As measured, C10H18Br2N4S2Sn (P-1) at ambient pressure has a volume of 11.75 Å³/atom (293 K, diffraction). We ran rVV10 on C10H18Br2N4S2Sn in P-1 (at 1.5 GPa) and found that its volume is 10.3 Å³/atom.
When Nb<sub>5</sub>Ag in No. 65 (ε_[001] = -1.6%, uniaxial) is calculated with SevenNet-l3i5 (machine-learned potential), the volume is 18.2 Å³/atom.